Calculated properties

1. C<sub>14</sub>H<sub>16</sub>Cl<sub>2</sub>N<sub>2</sub>O<sub>6</sub> [P-1, no. 2], -1.2% (100) biaxial strain: PET-MAD-S 1.6+D3(BJ) (machine-learned potential) cell volume per atom 9.4 Å^3/atom [expt.: unstrained C14H16Cl2N2O6 (P-1): volume 9.91 Å³/atom (180 K, diffraction)]
2. Al<sub>2</sub>In<sub>3</sub>BAs<sub>6</sub> [P3m1, no. 156]: MACE-MPA-0 (machine-learned potential) wavenumber of the lowest-lying optical phonon at the Brillouin zone centre (negative if imaginary) 28.30 cm⁻¹
3. AlRh<sub>2</sub>Ti [Fm-3m, no. 225]: GW (G₀W₀@PBEsol) DOS near E<sub>F</sub> (about ±0.2 eV) 0.779 states/eV per atom, Fermi-surface average of v<sub>F</sub> 2.920 10⁵ m/s
4. SnW2S8 [P-3m1]: vdW-DF (remark: doubtful: it includes the strain energy of another functional's geometry) formation enthalpy -0.39 eV per atom
5. NiCo<sub>3</sub>Hf<sub>2</sub>Si<sub>4</sub> [P-4m2, no. 115]: PBEsol+DMFT max. long-lived d moment (PM state) 0.333 Bohr magnetons, largest instantaneous d-shell moment m<sub>inst</sub> 1.371 Bohr magnetons, quasiparticle mass enhancement 1.348
6. CuPdHf [I4mm, no. 107], -0.5% (110) biaxial strain: DFT (PBEsol) cell volume per atom 15.5 Å^3/atom
7. Al<sub>4</sub>CoNb<sub>2</sub> [Cm, no. 8], ferromagnetic: DFT-LDA magnetic moment 0.04 μ_B/atom
8. C<sub>7</sub>H<sub>4</sub>BrNSe [P2<sub>1</sub>, no. 4]: SevenNet-0+D3(BJ) (machine-learned potential) formation enthalpy 0.06 eV per atom
9. zircon-type lutetium orthovanadate [I4<sub>1</sub>/amd, no. 141], +1.5% (001) biaxial strain: HSE06 hybrid DFT electron effective mass m* 1.11 m₀
10. manganese metagermanate ilmenite, -1.5% (0001) biaxial strain: PBEsol+U maximum spin magnetic moment on a single atom 4.601 Bohr magnetons [expt.: unstrained MnGeO3 (R-3): ordered moment 4.6 μB (for Mn, 4.2 K, time-of-flight neutron powder diffraction)]
11. Cd<sub>2</sub>Ba<sub>2</sub>Sb<sub>2</sub>O [I4/mmm, no. 139]: DFT (PBEsol) formation enthalpy -0.97 eV per atom
12. CoTa [Pm-3m, no. 221]: r2SCAN meta-GGA (remark: not the ground state) magnetic moment 0.92 μ_B/atom